First-principles data

r2SCAN gives RuReO₄ (102) in Pnc2, No. 30 a surface energy per unit area of 1.64 J/m². r2SCAN predicts that MgRu₅ in C2, No. 5 has a calculated band gap of 0.00 eV. HSE06 gives Y₂Mn₂O₃S₂ in I4̄m2, No. 119 a calculated band gap of 3.70 eV. r2SCAN gives Au₃IrOF₄ in C2, No. 5 a ΔHf of -0.92 eV/atom. r2SCAN predicts that Sc₃FeC₄ in Immm, No. 71 (non-spin-polarized) has a mean atomic volume of 11.0 Å³ per atom. As measured, Sc3FeC4 (Immm) has a volume of 11.16 Å³/atom (293 K, diffraction). r2SCAN+rVV10 gives AuTaSe in C2/m, No. 12 a density of 13.12 g/cm³, an energy above the lowest-energy combination of other phases of 78 meV atom⁻¹, a cohesive energy of 5.40 eV/atom and a total DOS at the Fermi energy of 0.44 per eV per atom. a learned potential, on a structure that the potential relaxed and DFT didn't gives NaHgAs in Pnma, No. 62 a V_MLIP (MLIP-relaxed geometry, not DFT-relaxed) of 24.00 Å³ per atom, a MLFF formation energy E_form of the MLFF-optimised structure without DFT re-optimisation of -0.251 eV/atom and a MLP-predicted formation energy with respect to competing phases for a structure relaxed by the MLP only, without DFT of 61 meV atom⁻¹. r2SCAN+D4 predicts that S (211) in Pa3̄, No. 205 has a surface energy per unit area of 0.14 J/m². r2SCAN gives Fe₂GeO₅ (111̄) in P2/m, No. 10 a surface energy per unit area of 1.14 J/m². r2SCAN+rVV10 gives CsFeTe2 in I-4m2 a total magnetic moment per atom of 0.00 Bohr magnetons per atom. r2SCAN gives AgPdNbO4 in Pmna a ΔHf of -1.59 eV/atom. r2SCAN+rVV10 gives SbB₂CO₆ in P1̄, No. 2 a density of 3.17 g/cm³, an energy above the lowest-energy combination of other phases of 94 meV atom⁻¹ and a cohesive energy of 5.91 eV/atom. r2SCAN gives BeCoS₂ in R3m, No. 160 a density of 3.39 g/cm³, an energy above the lowest-energy combination of other phases of 47 meV atom⁻¹ and a cohesive energy of 4.43 eV/atom. r2SCAN gives CuScO in P-3 a ΔHf of -2.10 eV/atom. r2SCAN+U predicts that NiFeHfO₅ in P2₁/c, No. 14 has a largest atomic magnetic moment of 3.83 Bohr magnetons, a magnetization of 0.00 T and an E(lowest non-FM order) − E(FM) of -62 meV per magnetic atom. r2SCAN predicts that Li2Ti2VN5 in C2/c has a total magnetic moment per atom of 0.00 Bohr magnetons per atom.